Task: estimate the DFT (LDA) result for hexagonal WMoSe₂Te₂ (P6̄m2).
Answer: calculated bandgap energy 0.6 eV

Q: What does DFT (LDA) give for hexagonal GaP (P6₃/mmc)?
A: The calculated bandgap energy is 0.2 eV.
Experiment gives GaP (F-43m) a band gap of 2.26 eV (approximate).

Q: What does DFT-PBE give for tetragonal Li₃SeS₂ (P4/mmm)?
A: The calculated bandgap energy is 0.0 eV.

Q: What does GW (G0W0@PBEsol) give for 3R-WS₂ (-4.5% equibiaxial strain in (0001), other strain components zero)?
A: The calculated bandgap energy is 1.3 eV.
When unstrained WS2 (3R, R3m) is measured, the optical gap is 2.07 eV.

Q: What does HSEsol give for orthorhombic Sc₂AlN₃ (Immm)?
A: The calculated bandgap energy is 1.5 eV.

Task: estimate the WC result for WMo2N3 (Cmc21) (at 5 GPa).
Answer: calculated bandgap energy 0.0 eV

Q: What does HSE06@PBE give for monoclinic La₂O₃?
A: The calculated bandgap energy is 5.4 eV.
When La2O3 (hexagonal, P-3m1) is measured, the band gap is 5.8 eV.

Task: estimate the DFT (LDA) result for InGa2P3 (P3m1).
Answer: calculated bandgap energy 1.0 eV

Q: What does PBE0 give for rock-salt LaP (Fm-3m) (-1.2% biaxial strain in the (001) plane) (remark: doubtful: the step to a band edge, which was taken from another method's bands, may not hold here)?
A: The calculated bandgap energy is 0.7 eV.

Task: estimate the HSE06@PBE result for SnSi3C4 (P-43m) (-0.8% uniaxial strain along [111]).
Answer: calculated bandgap energy 2.4 eV

Task: estimate the GW (G0W0@PBE) result for trigonal SrMg₂N₂ (P3̄m1) (-3.6% equibiaxial strain in (0001), other strain components zero).
Answer: calculated bandgap energy 2.9 eV

Task: estimate the DFT (LDA) result for orthorhombic TaV₂W₃ (Cmmm) (-0.75% uniaxial deformation along [100]).
Answer: calculated bandgap energy 0.0 eV

Q: What does DFT-HSE06 give for an atomically thin sheet of MgZnAsCl (both in-plane lattice constants changed by +0.5%)?
A: The calculated bandgap energy is 1.5 eV.

Q: What does HSE06@PBE give for monoclinic CdGeI₄ (Pm) (-2.25% strain along [010], no Poisson relaxation)?
A: The calculated bandgap energy is 2.4 eV.

Task: estimate the DFT-PBEsol result for an atomically thin sheet of WMo₃S₈ (uniaxial strain of +3% parallel to the shortest primitive vector).
Answer: calculated bandgap energy 1.6 eV

Task: estimate the HSE06+D3(BJ) result for CuBiTe2 (Pnma).
Answer: calculated bandgap energy 0.6 eV

Task: estimate the DFT-HSE06 result for an atomically thin sheet of FeS.
Answer: calculated bandgap energy 0.0 eV

Q: What does LDA+U give for tetragonal BaSrTi₂O₆ (I4mm)?
A: The calculated bandgap energy is 2.2 eV.
Experimentally, Ba0.5Sr0.5TiO3 (alloy, Pm-3m) has an optical gap of 3.2 eV (film, spin-coated at 8000 rpm on Si(100), annealed 850 C, reflectance Tauc plot).

Q: What does PBE+D3(BJ) give for orthorhombic CuAlAsBr (I2₁2₁2₁)?
A: The calculated bandgap energy is 1.0 eV.

Task: estimate the DFT-HSE06 result for triclinic Zr₂Br₃Cl₅ (P1) (+1% (001) biaxial strain).
Answer: calculated bandgap energy 4.2 eV

Task: estimate the DFT-PBE result for B1 AgF (+0.5% (110) biaxial strain).
Answer: calculated bandgap energy 0.0 eV
In the lab, unstrained AgF (Fm-3m) shows a band gap of 2.8 eV (4.8 K).

Task: estimate the DFT-PBEsol result for klockmannite CuSe (5 GPa).
Answer: calculated bandgap energy 0.0 eV

Q: What does PBE+D3(BJ) give for Ag2CdSiSe4 (I-4)?
A: The calculated bandgap energy is 0.6 eV.

Task: estimate the DFT-r2SCAN result for Zr3Nb2O10 (C2/m) (-2.4% uniaxial strain along [100]).
Answer: calculated bandgap energy 0.0 eV

Task: estimate the GW (G0W0@PBE) result for KNaI2 (R-3m) (-3% biaxial strain in the (0001) plane).
Answer: calculated bandgap energy 5.9 eV

Q: What does DFT-r2SCAN give for rhombohedral NaLuSe₂ (R3̄m) (constrained to the NaLuS₂ lattice)?
A: The calculated bandgap energy is 1.9 eV.

Task: estimate the DFT-HSE06 result for orthorhombic CrVO₄ (-1.5% uniaxial deformation along [001]).
Answer: calculated bandgap energy 3.1 eV
Experimentally, unstrained CrVO4 (orthorhombic CrVO4-type (phase III), Cmcm) has a band gap of 2.62 eV (powder, 300 K, optical absorption).

Task: estimate the SCAN result for hcp Co (P63/mmc).
Answer: calculated bandgap energy 0.0 eV
In experiments on it, the band gap is 0 eV (a metal, no gap).

Q: What does DFT-PBEsol give for Na2O (Fm-3m) (+1.5% shear strain between [001] and [110])?
A: The calculated bandgap energy is 1.9 eV.

Task: estimate the PBE+D3 result for wurtzite AlN (P6₃mc).
Answer: calculated bandgap energy 4.2 eV
Measurements on AlN (P63mc) find a band gap of 6.2 eV (wurtzite, 300 K, direct).

Task: estimate the DFT-PBEsol result for Ir (Fd-3m).
Answer: calculated bandgap energy 0.0 eV
In the lab, Ir (phase not stated) shows a band gap of 0 eV (metallic, no gap).

Q: What does DFT-PBEsol give for HfSiO4 (C2)?
A: The calculated bandgap energy is 4.9 eV.
Experiment gives HfSiO4 (amorphous) a band gap of 6.0 eV.